Formula & Symmetry & System & Theory & Remark & Result & observed \\
\hline
nickel aluminum germanide (Ni4AlGe3) & Im-3m & - & PET-OMat-S (machine-learned potential) & - & shear modulus (Hill average) 18.74 GPa; Young's modulus (Hill average) 53.75 GPa; highest zone-centre vibration of the computed cell 275.8 cm⁻¹; energy of mixing from NiAl and NiGe in the Pm-3m structure 9.377 meV/atom; Poisson's ratio (Hill average) 0.434; longitudinal speed of sound in a polycrystal 4.516 km/s & - \\
Ca-Pd-Al compound CaPdAl6 & P4/mmm & - & r2SCAN & - & formation energy -0.42 eV per atom & - \\
Al3PAs2 & I-4m2 & pressurized to 2 GPa & LDA & - & calculated smallest direct gap 1.737 eV & - \\
zinc hafnium nitride (ZnHfN2) & I-42d & biaxial ε_∥ = +1.6%, (001) plane & HSEsol & - & calculated smallest direct gap 3.842 eV & - \\
Ni2Ga2Al & P-3m1 & - & LDA & - & formation energy -0.55 eV per atom & - \\
Ta-Nb-Bi compound TaNbBi2 & Pmm2 & biaxial ε_∥ = +2%, (010) plane & HISS & - & mean in-plane stress, positive in tension 2.596 GPa & - \\
stibnite antimony sulfide & Pnma & ε = +2% along [001], all other strain components zero & rVV10 & without LO-TO splitting & highest zone-center phonon 314 cm⁻¹ & - \\
InGaF6 & R-3 & - & PET-MAD-S 1.6 (machine-learned potential) & - & formation energy -2.88 eV per atom & - \\
cesium rubidium bismuth fluoride (CsRb2BiF6) & R3 & - & PBEsol+D3 & - & calculated band gap 4.86 eV & - \\
titanium gallium arsenide (Ti6GaAs2) & P-62m & - & PET-OMat-S (machine-learned potential) & without LO-TO splitting & highest zone-center phonon 328 cm⁻¹ & - \\
TaNb3Se2 & P4mm & - & rVV10 & - & density of states within about 0.4 eV of the Fermi level 0.624 states/eV per atom; highest zone-centre vibration of the computed cell 241.3 cm⁻¹; energy of mixing from Ta2Se and Nb2Se in the P4/nmm structure -19.47 meV/atom & - \\
lanthanum gallium selenide (LaGaSe2) & P21 & - & r2SCAN & without LO-TO splitting & highest zone-center phonon 225 cm⁻¹ & - \\
Y2SeS & R3m & - & HSE06 & - & volume 22.5 Å³ per atom & - \\
MgZn3Se3Te & Amm2 & biaxial ε_∥ = +3%, (001) plane & PBEsol & doubtful & mean electronic relative permittivity 7.203; long-wavelength refractive index (mean over directions) 2.684 & - \\
ScZrN2 & P4/mmm & - & optPBE-vdW & - & calculated band gap 0.00 eV & - \\
Fe-Rh-In compound FeRh2In & P4/mmm & ε = -4.5% along [100], all other strain components zero & HSE06 & - & lowest optical phonon at the zone centre (negative if imaginary) 143.9 cm⁻¹ & - \\
VNO2F6 & Cmmm & pressurized to 3 GPa & HSE06+D3(BJ) & without LO-TO splitting & highest zone-center phonon 2536 cm⁻¹ & - \\
CdMg5S5Se & P3m1 & - & r2SCAN & - & hole mass (harmonic mean over directions) 0.730 m_e & - \\
Ba2CdB2O6 & C2/m & - & PBEsol & without LO-TO splitting & highest zone-center phonon 1219 cm⁻¹ & - \\
Ti-Ir-In compound Ti3Ir2In3 & P-62m & - & PBEsol & - & bulk modulus 153 GPa & - \\
CuSbSn & F-43m & - & PBEsol & doubtful: the k-mesh, or the interpolation on it, may be too coarse & mean linear thermal expansion coefficient at 300 K 17.44 10⁻⁶/K; mean Grüneisen parameter at 300 K 2.162 & - \\
La-Pt-Al compound LaPt4Al3 & R-3m & biaxial ε_∥ = +1.5%, (11-20) plane & r2SCAN & - & volume 18.0 Å³ per atom & - \\
HfNi2Cu & I-4m2 & - & r2SCAN & - & phonon-limited resistivity at 300 K 7.6 μΩ cm & - \\
ZnSe & P3m1 & - & PBEsol & - & volume 22.4 Å³ per atom & ZnSe (F-43m): volume = 22.76 Å³/atom (diffraction) \\